Calculated properties

Compound & Space group & Case & Functional & Result & measured \\
\hline
6H-SiC & P63mc & started as P63mc & PBE+D3(BJ) & average volume per atom 10.3 Å^3/atom & volume = 10.36 Å³/atom (6-layer polytype, diffraction) \\
CuIn intermetallic & P4/mmm, No. 123 & - & DFT-PBE & average DOS within approximately ±0.2 eV of the Fermi level 0.365 states/eV per atom; average band velocity magnitude at E$_{F}$ 11.16 10⁵ m/s & - \\
Nb2Cu & P4/mmm & - & DFT-PBE & calculated band-gap energy 0.00 eV & - \\
TiZrCu intermetallic & I4mm, No. 107 & keeping the HfZrCu lattice & DFT-PBE & average DOS within approximately ±0.2 eV of the Fermi level 0.700 states/eV per atom; average band velocity magnitude at E$_{F}$ 3.006 10⁵ m/s & - \\
SrS2 & I4/mcm & - & DFT-PBEsol & average volume per atom 23.1 Å^3/atom & - \\
zinc metastannate & R32, No. 155 & -2.4% biaxial strain parallel to (0001) & DFT-PBE & out-of-plane strain ε$_{⊥}$ for the (0001) orientation 2.044 % & - \\
ZnSn2GeO4 & Cm & - & DFT-PBE & calculated smallest direct gap 1.807 eV & - \\
ordered Mg$_{0.5}$Zn$_{0.5}$O & C2/m, No. 12 & ε_[100] = -3.6%, uniaxial & DFT-PBEsol & calculated smallest direct gap 2.482 eV & Mg0.5Zn0.5O (alloy, P63mc): band gap = 4.5 eV (film) \\